## B₄NP₃ (R3m, rhombohedral)
GGA-PBE results
remark: without LO-TO splitting
highest Γ-point phonon frequency: 959 1/cm

## NaFeO₂ (C2/m, monoclinic), +1.5% biaxial strain in the (001) plane, other dimensions held
LAK results
maximum local spin moment: 4.129 μ_B
lab value: unstrained NaFeO2 (β, Pna21): ordered moment 4.2 μB (for Fe, 290 K)

## B2 SnTe
DFT-LDA results
isotropic aggregate V_P: 3.096 km/s
transverse wave speed c_T in a polycrystalline solid: 1.375 km/s
Debye temperature (elastic): 152.8 K
lab value: SnTe (Fm-3m): longitudinal speed of sound 3250 m/s (ultrasonic pulse echo), transverse speed of sound 1838 m/s, Debye temperature 184 K (from elastic constants, ultrasonic pulse echo)

## Cd₃SSe₂ (P3m1, trigonal)
SevenNet-0 (machine-learned potential) results
average volume per atom: 28.7 A^3/atom

## In₂GaAlO₆ (P6̄m2, hexagonal), -2.25% biaxial strain in the (0001) plane, other dimensions held
MACE-MPA-0 (machine-learned potential) results
strain-induced change in total energy: 15.32 meV atom⁻¹
mean in-plane normal stress in the tension-positive convention: -9.934 GPa

## CdZnSSe (P3m1, trigonal)
GW (G0W0 from PBE) results
computed electronic band gap: 1.38 eV
lab value: Cd0.5Zn0.5S0.5Se0.5 (wurtzite, P63mc): band gap 2.45 eV (film, 300 K, optical transmission)

## SiC (P3m1, trigonal), +1.5% biaxial strain in the (0001) plane
GGA-PBE results
length of lattice vector a: 3.141 Å
c-axis length: 12.62 Å
calculated density: 3.087 g/cc
mean nearest-neighbour distance: 1.903 Å
shortest bond length from Si to its first coordination sphere: 1.901 Å
longest Si–neighbour distance in the first coordination sphere: 1.918 Å
lab value: unstrained SiC (phase not stated): density 3.21 g/cm³ (pore-free)

## HfSSe (R3m, rhombohedral)
rev-vdW-DF2 results
length of lattice vector a: 3.579 Å
c-axis length: 18.95 Å
calculated density: 6.862 g/cc
mean nearest-neighbour distance: 2.605 Å

## AlB₅N₆ (Cm, monoclinic)
rev-vdW-DF2 results
formation energy: -1.18 eV/atom

## AlB2P2As (I-4m2)
GGA-PBEsol results
formation energy: -0.17 eV/atom

## HgZnSe₂ (R3m, rhombohedral), -2% biaxial strain in the (0001) plane
GGA-PBEsol results
average volume per atom: 24.9 A^3/atom

## Ni6Ge2P (P-62m), at 2 GPa
PET-MAD-S 1.6 (machine-learned potential) results
average volume per atom: 11.4 A^3/atom